With HSE06@PBE, we obtain for rhombohedral Sb$_{2}$Se$_{2}$Te (#166) a calculated electronic band gap of 0.51 eV.
Calculations on monoclinic GeSO$_{3}$ (#11) with HSE06@PBE yield a calculated electronic band gap of 4.41 eV.
With PBE0@PBE, we obtain for TaNbO5 (Pmm2) (+1.8% shear strain between [010] and [100]) a calculated electronic band gap of 4.56 eV.
Calculations on HfSiO4 (P-6m2) with DFT-r2SCAN yield a calculated electronic band gap of 5.35 eV. When HfSiO4 (amorphous) is measured, the band gap is 6.0 eV.
With DFT (LDA), we obtain for tetragonal Pb$_{2}$SSe (#123) (at 2 GPa) a calculated electronic band gap of 0.00 eV. As measured, PbS0.5Se0.5 (alloy, Fm-3m) at ambient pressure has a band gap of 0.33 eV (300 K).
Calculations on rhombohedral Mg$_{2}$CdZn$_{3}$O$_{6}$ (#146) (+1.2% uniaxial strain along [0001]) with DFT-PBE yield a calculated electronic band gap of 1.27 eV.
With DFT-PBE, we obtain for rhombohedral InAlO$_{3}$ (#146) a calculated electronic band gap of 2.69 eV.
Calculations on orthorhombic antimony selenide (#62) (+3% biaxial strain in the (100) plane, other dimensions held) with vdW-DF yield a calculated electronic band gap of 0.96 eV. When unstrained Sb2Se3 (orthorhombic, Pnma) is measured, the band gap is 1.2 eV (0 K, approximate).
Calculations on orthorhombic Pb$_{2}$LaNbO$_{6}$ (#25) (-3% uniaxial strain along [001]) with DFT-PBE yield a calculated electronic band gap of 1.95 eV.
Calculations on InAsO4 (P3121) with HSE06@PBE yield a calculated electronic band gap of 4.20 eV.
Calculations on tetragonal BaSr$_{2}$Zr$_{3}$O$_{9}$ (#123) with optB88-vdW yield a calculated electronic band gap of 3.23 eV.
Calculations on tetragonal Ag$_{5}$FCl$_{4}$ (#139) with DFT (LDA) (remark: doubtful: the gap is so narrow that the bands may be crossed or inverted) yield a calculated electronic band gap of 0.04 eV.
With HSE06@PBE, we obtain for trigonal GeBi$_{2}$Sb$_{2}$Te$_{7}$ (#156) (remark: doubtful: the step to a band edge, which was taken from another method's bands, may not hold here) a calculated electronic band gap of 0.46 eV.
Calculations on trigonal In$_{2}$GaAl$_{3}$N$_{6}$ (#157) (P31m order with 67% unlike pairs) with DFT-PBE yield a calculated electronic band gap of 1.42 eV.
Calculations on trigonal Ag$_{2}$InScO$_{4}$ (#164) (+1% biaxial strain in the (0001) plane) with HSEsol yield a calculated electronic band gap of 2.14 eV.
Calculations on trigonal SiGe$_{3}$ (#156) with LAK yield a calculated electronic band gap of 0.75 eV.
With DFT-PBE, we obtain for trigonal TiCrAlC (#164) (+2% biaxial strain in the (0001) plane, other dimensions held) a calculated electronic band gap of 0.00 eV.
With DFT-PBE, we obtain for rhombohedral ZnBiF$_{6}$ (#148) a calculated electronic band gap of 0.00 eV.
With DFT-HSE06, we obtain for tetragonal Pb$_{3}$SnNb$_{2}$O$_{9}$ (#123) a calculated electronic band gap of 0.00 eV.
With DFT-PBE, we obtain for InGa3As2Sb2 (Pm) (+2.25% shear strain between [001] and [010]) a calculated electronic band gap of 0.00 eV.
With HSEsol, we obtain for K2NiF4-type Sr$_{2}$MnO$_{4}$ a calculated electronic band gap of 2.03 eV.
With SCAN, we obtain for tetragonal Ba$_{2}$TiNbO$_{6}$ (#123) a calculated electronic band gap of 0.00 eV.
Calculations on monoclinic WMo$_{2}$VTe$_{8}$ (#6) (-1% biaxial strain in the (001) plane) with PBE+D3(BJ) yield a calculated electronic band gap of 0.00 eV.
With PBEsol+SOC, we obtain for rhombohedral LiAlPCl (#160) a calculated electronic band gap of 0.00 eV.